Calculated properties

ordered Ga0.5Al0.5N (R3m, No. 160), R3m-type order, 50% pairs of dissimilar atoms by DFT (PBE) → crystallographic density D_x 4.613 g/cm³, mean nearest-neighbour distance 1.919 Å
Sc2CH2 (I-4m2, No. 119) by r2SCAN meta-GGA → softest optical mode frequency at q = 0 (negative if unstable) 192.8 cm-1
L21 AlFe2V by DFT-LDA → density of states within about 0.2 eV of the Fermi energy 0.112 states/eV per atom
MnTaSi (P-62m, No. 189) by PET-OMat-S (machine-learned potential) → B_0 185 GPa
AgHgBrI (P3m1, No. 156), under 6 GPa pressure by PBE+D3(BJ) (remark: doubtful) → density of states within about 0.4 eV of the Fermi energy 0.535 states/eV per atom
Sb2Se2Te (R-3m, No. 166), (0001) biaxial strain, ε = +1% by GW (G₀W₀@PBE) → calculated energy band gap 0.3 eV
TaZr (Cmmm, No. 65) by EAM (force field) → G_VRH 52.25 GPa, VRH Young's modulus 140.2 GPa, Voigt-Reuss-Hill Poisson ratio ν_VRH 0.342, longitudinal wave speed c_L in a polycrystal 4.417 km s⁻¹, polycrystalline transverse sound velocity 2.164 km s⁻¹, Debye temperature from elastic wave velocities 265.5 K
marcasite-type FeSe2 (Pnnm, No. 58) by PET-OMat-S+D3(BJ) (machine-learned potential) → B_0 139 GPa; vs experimental value: bulk modulus 114.1 GPa (marcasite, single crystal, 298 K, third-order Birch-Murnaghan fit, K0' fixed at 4.6, single-crystal X-ray diffraction)
ordered Hg0.25Zn0.75S (P3m1, No. 156), (0001) biaxial strain, ε = +1.5% by DFT (PBE) → electron band mass 0.12 m_e
ordered Cd0.875Zn0.125S0.5Te0.5 (R3m, No. 160), +3% [0001] uniaxial strain, lateral dimensions fixed by DFT (PBEsol) → elastic strain energy 6.079 meV atom⁻¹, tension-positive uniaxial stress 2.480 GPa
BiOBr (Pnma) by r2SCAN+D4 → electron band mass 0.59 m_e
Cu3MgO4 (P-43m, No. 215), under 4 GPa pressure by MS2 → net spin moment 0.4 Bohr magnetons per atom
In2ZnTe4 (I-4, No. 82), (001) biaxial strain, ε = +0.5% by DFT-LDA → elastic strain energy 0.229 meV atom⁻¹, average of the two in-plane principal stresses (tension taken as positive) 0.248 GPa
ZrZn3Cs2F12 (R-3m, No. 166) by DFT-LDA → electron band mass 0.52 m_e
WS2, sheet by HSE06@PBE → calculated energy band gap 2.3 eV
3C-GeC, +3% (001) biaxial strain, out-of-plane dimension fixed by DFT-LDA → harmonic mean of the directional hole effective masses 0.335 m_e, elastic strain energy 28.34 meV atom⁻¹, average of the two in-plane principal stresses (tension taken as positive) 11.97 GPa
In2CO (Imma) by DFT-LDA (remark: doubtful: it includes the strain energy of another functional's geometry) → relative energy E_rel (reference: R-3m ordering) -17.07 meV atom⁻¹
Sn3HfS8 (P2/m, No. 10), (001) biaxial strain, ε = +0.5% by PET-OMAD-S+D3(BJ) (machine-learned potential) → elastic strain energy 0.469 meV atom⁻¹, average of the two in-plane principal stresses (tension taken as positive) 0.719 GPa
TaFeBa2O6 (P4/mmm, No. 123) by DFT-LDA → V/N 13 Å3/atom
ordered Sc0.8In0.2N (R-3m, No. 166) by SevenNet-0 (machine-learned potential) → elastic modulus C44 81.18 GPa, Voigt-Reuss-Hill Poisson ratio ν_VRH 0.281, longitudinal wave speed c_L in a polycrystal 7.564 km s⁻¹, polycrystalline transverse sound velocity 4.176 km s⁻¹, Debye temperature from elastic wave velocities 609.8 K
CsKBrI (P4mm), +2% biaxial strain in the (100) plane by PET-OMAD-S (machine-learned potential) → V/N 47 Å3/atom
CdPd2Pt (C2/m, No. 12), (100) biaxial strain, ε = +1.5% by PET-MAD-S 1.6 (machine-learned potential) → V/N 16 Å3/atom
Mn2SmSi2 (I4/mmm, No. 139), (001) biaxial strain, ε = -3% by DFT-LDA → density of states within about 0.2 eV of the Fermi energy 2.375 states/eV per atom, spin polarization near the Fermi level 80.78 %, max. atomic spin moment m_s 5.381 μ_B
TcOsO6 (P4/mmm, No. 123), +1% [001] uniaxial strain by DFT (PBEsol) → density of states within about 0.2 eV of the Fermi energy 0.300 states/eV per atom, elastic strain energy 2.211 meV atom⁻¹, tension-positive uniaxial stress 5.600 GPa
Si3Ge2C3 (Cmm2, No. 35), (001) biaxial strain, ε = +0.75% by HSE06 hybrid DFT → calculated energy band gap 0.4 eV
ordered In0.5Al0.5Sb (P-4m2, No. 115), +2.4% [001] uniaxial strain, lateral dimensions fixed by DFT (PBEsol) (remark: without LO-TO splitting) → ω_max(Γ) 304 cm-1
ordered GeS0.25Se0.75 (Pm, No. 6) by rev-vdW-DF2 → harmonic mean of the directional hole effective masses 0.571 m_e
In3Cu5O4 (Cm), -3% biaxial strain in the (010) plane, other dimensions held by DFT (PBEsol) → elastic strain energy 16.58 meV atom⁻¹, average of the two in-plane principal stresses (tension taken as positive) -5.699 GPa
ordered Ge0.4Si0.6C (P3m1, No. 156), (0001) biaxial strain, ε = -1.5% by PET-OMat-S (machine-learned potential) → V/N 11 Å3/atom
SnCaLi (P6_3/mmc, No. 194) by DFT (PBEsol) → crystallographic density D_x 3.560 g/cm³, mean nearest-neighbour distance 3.099 Å, unit-cell edge length a 5.313 Å, lattice constant c 6.323 Å, mean distance d_avg of the 11 nearest atoms from the Ca site 3.294 Å
BeLiAs (P6_3/mmc, No. 194) by revPBE → V/N 16 Å3/atom; vs experimental value: BeLiAs (P4/nmm): volume 14.57 Å³/atom (diffraction)
PbSrAsI (Pmm2, No. 25) by PET-MAD-S 1.6+D3(BJ) (machine-learned potential) → formation energy -0.9 eV atom⁻¹